First-principles data

Zn3Al2SeS5 (R3)
functional: HSE06
theoretical E_gap: 3.38 eV

titanite-type CaAlSiO4F
functional: r2SCANh
theoretical E_gap: 7.14 eV

cubic CuAl5S8 (F-43m)
functional: HSE06
theoretical E_gap: 2.48 eV

tetragonal AgMg2AlSe4 (I-42m)
functional: evGW0
theoretical E_gap: 3.63 eV

triclinic Sr2Ni(SeO3)3 (P-1)
functional: r2SCAN+U
theoretical E_gap: 3.61 eV

rhombohedral MgB9N (R-3m)
functional: HSE06
theoretical E_gap: 2.37 eV

α-Ga4GeO8
functional: r2SCAN
theoretical E_gap: 2.98 eV

beta-Zn3As2O6
functional: HSE06
theoretical E_gap: 5.15 eV

monoclinic SrCaLaBiO6 (P21)
functional: HSE06
theoretical E_gap: 4.12 eV

rhombohedral LaAlO3 (R-3c)
functional: HSE06
theoretical E_gap: 5.31 eV
expt.: band gap = 5.6 eV (perovskite)

ilmenite-type AgSbO3
functional: HSE06+D3
theoretical E_gap: 1.93 eV
expt.: band gap = 2.5 eV (ilmenite, ceramic, 300 K, spectroscopic ellipsometry)

rhombohedral Bi2MgTe4 (R-3m)
functional: HSE06
theoretical E_gap: 0.99 eV

MgPtF6 (Fm-3m)
functional: DD-RSH-CAM with spin-orbit coupling
theoretical E_gap: 8.58 eV

monoclinic Na2ZrSe3 (C2/m)
functional: HSE06
theoretical E_gap: 2.12 eV

rhombohedral ZrP2Se6 (R3)
functional: HSE06
theoretical E_gap: 2.26 eV

orthorhombic Zn2BeO3 (Cmc21)
functional: HSE06
theoretical E_gap: 3.94 eV